Benchmark for CrFeP (Pnma)

Volume: calculated: r2SCAN 11.45 Å³/atom; PBE 11.3 Å³/atom | lab: 11.55 Å³/atom (diffraction)